Calculated properties

Formula, Space group, Case, expt., Functional, Remark, Calculated band gap [eV]
LiBGeO₄, "I4̄, No. 82", P = 6 GPa, -, DFT-PBEsol, -, 4.86
Al₂GaP₃, "P3m1, No. 156", -, -, PBEsol+D3(BJ), -, 1.39
double perovskite caesium silver indium bromide, -, -, "optical gap 2.36 eV (powder, diffuse reflectance)", revTPSS, -, 0.34
K2S, Fm-3m, at 8 GPa, -, GW (G0W0 from PBE), -, 4.78
defect chalcopyrite CdGa2S4, I-4, at 3 GPa, "CdGa2S4 (I-4) at ambient pressure: band gap 3.44 eV (single crystal, photoelectric measurements)", HSE03, -, 3.30
CdCaC₂O₆, "R3̄, No. 148", fixed CaMgC₂O₆ cell, -, HSE06@PBE, -, 6.10
titanium mononitride (TiN), -, P = 4.5 GPa, "TiN (rock-salt (B1), Fm-3m) at ambient pressure: band gap 0 eV (a metal, no gap)", RPBE, -, 0.00
hexagonal zinc(II) sulfide, -, ε_biax = -3% in the (112̄0) plane, unstrained ZnS (P63mc): band gap 3.87 eV, HSE06@PBE, -, 3.59
rock-salt lithium bromide, "Fm3̄m, No. 225", -, band gap 7.6 eV (NaCl structure), DFT-PBE, -, 5.16
RuHfN, "P3m1, No. 156", -, -, PW91, -, 0.00
RuCuTi2, P4/mmm, on the lattice of RuCuAl2, -, DFT-PBEsol, -, 0.00
rock-salt BaO, Fm-3m, -, band gap 4.0 eV (rocksalt), HSE06@PBE, -, 3.33
rock-salt sodium bromide, -, -, band gap 7.1 eV, DFT (LDA), -, 3.87
wurtzite carborundum, -, ε_biax = +0.5% in the (101̄0) plane, "unstrained SiC (2H, P63mc): band gap 3.33 eV (indirect, exciton gap)", GW (G0W0 from PBE), -, 3.09
aluminium arsenide (AlAs), -, -, "band gap 2.15 eV (zinc blende, 300 K, indirect)", GW (G0W0 from PBE), -, 2.06
InAl2As2Sb, I-4m2, -, -, GW (G0W0 from PBE), -, 1.38
SnPd₂Lu, "Fm3̄m, No. 225", -, "band gap 0 eV (BiF3 type, a metal, no gap)", optB88-vdW, -, 0.00
AlCaSiH, "P3m1, No. 156", ε_biax = -2% in the (0001) plane, -, GW (G0W0 from PBE), -, 0.87
Cd2TeS, Cm, -, -, DFT-PBEsol, -, 0.43
Al2AsSb, P-4m2, -, -, hybrid DFT (HSE06), -, 1.42
AlGaO₃, "R3m, No. 160", "ε_biax = +1.5% in the (0001) plane, all other strains zero", "AlGaO3 (alloy, R-3c): band gap 6.45 eV (film, XPS energy-loss onset)", PBEsol+D3, -, 1.74
Li₃Si, "Pm3̄m, No. 221", -, -, DFT-PBE, -, 0.00
GaBAs2, R3m, -, -, HSE06@PBE, "doubtful: the step to a band edge, which was taken from another method's bands, may not hold here", 0.99
LiO₃Br, "R3m, No. 160", -, -, LAK, -, 4.31
AlB₂N₂P, "P3m1, No. 156", ε_biax = -0.75% in the (0001) plane, -, DFT-PBEsol, -, 0.00
Ta2Be, I4/mcm, -, -, LAK, -, 0.00
MgLiAs, "F4̄3m, No. 216", P = 10 GPa, -, GW (G0W0 from PBEsol), -, 1.89
zinc-blende SnGe, -, -, -, r2SCAN+D3(BJ), -, 0.00
HfSiC₂, "P3m1, No. 156", -, -, HSE06@PBE, -, 1.95
α-rhombohedral elemental boron, -, -, B (phase not stated): band gap 1.5 eV (approximate), r2SCAN0, -, 2.68
Si₂GeSn, "P4̄m2, No. 115", "ε_biax = -1.5% in the (001) plane, all other strains zero", -, B3PW91, -, 1.31
PbCdS₂, "P4̄m2, No. 115", -, -, DFT-PBEsol, -, 1.04